Q: What does PET-MAD-S 1.6 (machine-learned potential) give for SrSb₄ (space group P2₁/c)?
A: The V/N is 39.7 Å^3/atom.

Q: What does GGA-PBEsol give for VMoNi8 (space group Pmmm)?
A: The V/N is 11.0 Å^3/atom.

Task: estimate the GGA-PBEsol result for Pb2SnSTeSe (space group Cm).
Answer: V/N 28.4 Å^3/atom

Q: What does LDA give for NbIr2Al (space group Fm-3m)?
A: The V/N is 14.8 Å^3/atom.

Task: estimate the GGA-PBEsol result for Nb4V (space group I4/m).
Answer: V/N 16.6 Å^3/atom

Task: estimate the r²SCAN+rVV10 result for HfSTe (space group P2/m).
Answer: V/N 26.7 Å^3/atom

Task: estimate the GGA-PBEsol result for Ta₂FeIr₂CoAl₂ (space group P4̄m2).
Answer: V/N 14.0 Å^3/atom

Task: estimate the r²SCAN result for Mg₄Cd₄S₇Se (space group P3m1).
Answer: V/N 24.5 Å^3/atom

Task: estimate the LDA result for pyrite-type magnesium ditelluride.
Answer: V/N 28.7 Å^3/atom
When it is measured, the volume is 28.89 Å³/atom (diffraction).

Q: What does HSE06+D3 give for beta-tellurium(IV) oxide (uniaxially strained by +0.8% along [001])?
A: The V/N is 15.8 Å^3/atom.
In experiments on unstrained TeO2 (Pbca), the volume is 15.36 Å³/atom (diffraction).

Task: estimate the PET-MAD-S 1.6 (machine-learned potential) result for HfTiGe₂O₈ (space group I4̄) ((001)-plane biaxial strain: -1.6%).
Answer: V/N 9.7 Å^3/atom

Task: estimate the revTPSS result for Ti₄Rh₄AsP₃ (space group P4̄3m).
Answer: V/N 15.8 Å^3/atom

Task: estimate the MACE-MPA-0 (machine-learned potential) result for Co2NiAgAl4 (space group Pmm2).
Answer: V/N 12.8 Å^3/atom

Q: What does r²SCAN give for Nb₄V₂Mo₃ (space group P3̄m1) ((0001)-plane biaxial strain: -2%)?
A: The V/N is 16.0 Å^3/atom.

Task: estimate the OFR2 result for V2B (space group I4/mcm) (at 10 GPa).
Answer: V/N 10.0 Å^3/atom

Task: estimate the HSE12s result for Pu₂O₂S (plutonium(III) oxysulfide) (space group P3̄m1) (uniaxially strained by +2.4% along [0001]).
Answer: V/N 18.5 Å^3/atom
When unstrained Pu2O2S (P-3m1) is measured, the volume is 18.13 Å³/atom (diffraction).

Task: estimate the GGA-PBEsol result for MgCr₃VSe₈ (space group R3m).
Answer: V/N 20.8 Å^3/atom

Task: estimate the r²SCAN result for Ta₂S₅ (space group Cmmm).
Answer: V/N 24.6 Å^3/atom

Q: What does r²SCAN give for SnPbGe₂ (space group Cm)?
A: The V/N is 30.2 Å^3/atom.

Task: estimate the GFN1-xTB (tight binding) result for HfTi₃CN₂ (space group P1) (uniaxially strained by -2.4% along [100]).
Answer: V/N 11.0 Å^3/atom

Q: What does rev-vdW-DF2 give for Sb₄Te₃ (space group R3̄m) (uniaxially strained by +1.2% along [0001])?
A: The V/N is 32.4 Å^3/atom.
As measured, unstrained Sb4Te3 (R-3m) has a volume of 31.50 Å³/atom (293 K, diffraction).

Task: estimate the LDA result for SnZnSeTe (space group P6₃mc).
Answer: V/N 27.7 Å^3/atom

Q: What does r²SCAN give for Pt5AgP (space group P4/mmm)?
A: The V/N is 15.5 Å^3/atom.

Task: estimate the r²SCAN+D3(BJ) result for C₂H₄N₂S₂ (space group P2₁/c).
Answer: V/N 12.1 Å^3/atom